crystal	symmetry	system	functional	remark	result	experimental value
Au2Ag5	C2/m	-	r2SCAN	-	formation energy from the elements -0.1 eV per atom	-
ordered Mg0.5Hg0.5O	#15	-	DD-RSH-CAM	-	computed smallest valence-to-conduction band gap at the same k-point 4.625 eV	-
Li3SiF7	#8	-	LDA	-	computed smallest valence-to-conduction band gap at the same k-point 7.050 eV	-
SbTe2	C2/m	-	Hartree-Fock	-	computed smallest valence-to-conduction band gap at the same k-point 4.979 eV	-
PdCu7	#225	-	EAM (force field)	-	shear modulus (VRH average) 35.22 GPa; Young's modulus (Voigt–Reuss–Hill average) 96.62 GPa; C11 145.8 GPa; C12 115.5 GPa; C44 61.22 GPa; Poisson's ratio (Voigt–Reuss–Hill average) 0.372	-
dilithium hexafluorozirconate (Li2ZrF6)	#162	-	r2SCAN	without LO-TO splitting	ω_max(Γ) 579 1/cm	-
Cu4Si2Te5S	Cm	-	r2SCAN	-	formation energy from the elements -0.1 eV per atom	-
Mg3BeN2O	#123	-	r2SCAN	-	computed smallest valence-to-conduction band gap at the same k-point 2.000 eV	-
Mg5S2Te3	I-4m2	+3.6% shear strain between [110] and [001]	r2SCAN+D3(BJ)	-	E_strain 2.428 meV atom⁻¹; τ_shear 0.775 GPa	-
BaRuAs	#129	(001)-plane biaxial strain: +2%	PBEsol	-	lowest zone-centre optic mode frequency (negative when imaginary) 65.02 1/cm	-
Sr3BN3	#123	-	r2SCAN	-	lowest zone-centre optic mode frequency (negative when imaginary) 70.91 1/cm; direction-averaged lattice contribution to the thermal conductivity at 300 K 4.999 W m-1 K-1; lattice thermal conductivity perpendicular to the c axis at 300 K 5.800 W m-1 K-1; isotropic average of the lattice thermal conductivity tensor at 300 K in the absence of isotopic disorder 5.017 W m-1 K-1	-
SrCu2O3	#65	pressure: 15 GPa	PBEsol	-	lattice parameter a 3.826 Å; unit-cell parameter b 11.28 Å; cell parameter along the c axis 3.166 Å; density 6.383 g/cm³; mean nearest-neighbour distance 1.961 Å; distance from Cu to its farthest first-shell neighbor 1.914 Å	SrCu2O3 (Cmmm): a = 3.93 Å (290 K, powder X-ray diffraction, on the paper's own axes)
YScV2O8	#82	-	LDA	-	low-frequency dielectric constant 20	-
Ag2SbTe	#187	-	mBEEF	-	formation energy from the elements 0.0 eV per atom	-
Sc2Ni2Ge	#71	-	PET-OMat-S (machine-learned potential)	-	atomic volume 16 Å^3/atom	-
AgTaCl6	R-3	+1.5% biaxial strain in the (0001) plane	HSE06	-	lowest zone-centre optic mode frequency (negative when imaginary) 27.04 1/cm	-